| Compound | Space group | System | Method | Remark | Calculated band gap [eV] | experiment |
|---|---|---|---|---|---|---|
| RhTeBr | P2_1/m, monoclinic | two-dimensional structure, 4 monolayers | HSE06+D3 | - | 1.07 | - |
| Nb4Mo3Cr(110) surface | P4/mmm, tetragonal | 4.5 Å thick layer | HSE12 | - | 0.00 | - |
| PdZnF6(11-20) surface | R-3, rhombohedral | 7.5 Å thick layer | r2SCAN | - | 0.72 | - |
| Au5Ag6Ga | - | slab model of the (001) surface, thickness ≈ 12 Å, indexed as {110} in the underlying tetragonal cell, In substituted for the outermost Ag | HSEsol | - | 0.00 | - |
| Sr2CaAu(110) surface | Pnma, orthorhombic | 9.4 Å thick layer | r2SCAN | - | 0.00 | - |
| AuSn | - | slab model of the (110) surface, approximately 15 Å thick | PBEsol | - | 0.00 | - |
| IrIBr2 | C2, monoclinic | - | rVV10 | - | 1.09 | - |
| BaMn2Bi2(101) surface | I4/mmm, tetragonal | 4.3 Å thick layer | HSEsol | not the ground state | 0.00 | - |
| Ca3PbH2(110) surface | Cmcm, orthorhombic | 20.8 Å thick layer | r2SCAN | - | 0.26 | - |
| TaNbWMo3 | P21/m | (001) surface, 8.5 Å film | HSEsol | - | 0.00 | - |
| RaBiO2I(100) surface | Cmcm, orthorhombic | 12.3 Å thick layer | HSE06 | - | 2.38 | - |
| Zr4WZn3(110) surface | P4/mmm, tetragonal | 11.8 Å thick layer | HSE06 | - | 0.00 | - |
| Cu3ZnSn2O6 | P4mm, tetragonal | - | r2SCAN+rVV10 | - | 0.00 | - |
| BaO | P4/nmm, tetragonal | - | HSE06+D3 | - | 4.81 | BaO (Fm-3m): band gap = 3.95 eV |
| Sc2Ge2O7 | Fd-3m | - | HSE06 | - | 5.60 | - |
| MgZr4Rh5 | P4/mmm | (110) surface, 9.2 Å film | HSE06 | - | 0.00 | - |